Computed values

CrFe2Pd8 (C2/m), (001) surface, 11.6 Å film; r2SCAN+rVV10 (remark: not the ground state); calculated Eg 0.00 eV
W2V2S5Te3 (Pm, #6); PBEsol+DMFT; calculated Eg 0.00 eV
TiNbMo4Ru2 (R-3m), (11-20) surface, 8.8 Å film; HSE06; calculated Eg 0.00 eV
WMoS3Se (C2/m); HSE06+D3(BJ); calculated Eg 1.33 eV
wulfenite (PbMoO4); DSH; calculated Eg 4.35 eV
α-BaCu2Se2; HISS; calculated Eg 2.14 eV; vs lab value: band gap 1.8 eV (powder, 295 K, diffuse reflectance)
MgIn2As2, (10-10)-cut slab, thickness: approx. 10 Å, indexing: ordered cell, substitution: Tl for outermost In; HSE06; calculated Eg 0.00 eV
Ta2VO6 (C2/m), (010) surface, 3.7 Å film; PBEsol+DMFT; calculated Eg 1.91 eV